| formula | symmetry | system | method | remark | result | lab value |
|---|---|---|---|---|---|---|
| MnSe | P63/mmc | +0.5% uniaxial strain along [0001] | r2SCAN | - | volume 19.8 Å³ per atom | unstrained MnSe (P63mc): volume 24.70 Å³/atom (diffraction) |
| zinc-blende aluminium phosphide | F-43m | +1.12% [110]/[001] shear strain | LDA | without LO-TO splitting | top optical phonon 442 cm⁻¹ | unstrained AlP (F-43m): zone-centre TO phonon 54.6 meV (300 K) |
| TiPtSi | F-43m | +0.5% [001] uniaxial strain | RPBE | - | volume 17.4 Å³ per atom | - |
| NbMo2TaS8 | P-6m2 | - | LDA | - | volume 17.4 Å³ per atom | - |
| InGa3Sb4 | R3m | - | PBE | - | lattice constant a 4.473 Å; lattice constant c 43.81 Å; density 5.322 g/cm³; mean distance to the nearest neighbour 2.709 Å; shortest distance from Ga to its first shell of neighbours 2.687 Å; longest distance from Ga to its first shell of neighbours 2.723 Å | - |
| Ge5SSeTe3 | Cm | ε = +3% along [010], all other strain components zero | PBE | - | mean electron mass 0.24 electron masses | - |
| MgCu6Zn | P4/mmm | -0.8% biaxial strain in the (110) plane | r²SCAN+D4 | - | density of states within about 0.2 eV of the Fermi level 0.280 states/eV per atom | - |
| Ag5CuSn2 | Pmm2 | -1.5% [100] uniaxial strain | PBEsol | - | density of states within about 0.2 eV of the Fermi level 0.281 states/eV per atom; uniaxial stress, positive in tension -1.513 GPa | - |
| rock-salt mercuric sulfide | - | relaxed from the rocksalt structure | PET-OMAD-S (machine-learned potential) | doubtful: it includes the strain energy of another functional's geometry | energy relative to the Cmcm structure -90.30 meV/atom | - |
| Nb5C6 | P63/mcm | on the lattice of Nb5N6 | PBE | - | mean distance to the nearest neighbour 2.159 Å; mean distance from the C site to its 5 nearest neighbours 2.168 Å | - |
| NaAgO | F-43m | - | PBE | - | density 5.269 g/cm³; mean distance to the nearest neighbour 2.468 Å; lattice constant a 5.699 Å; mean distance from the Ag site to its 4 nearest neighbours 2.468 Å | - |
| Y2AgO4 | I4/mmm | - | r2SCAN | doubtful: it includes the strain energy of another functional's geometry | energy of formation -2.71 eV per atom | - |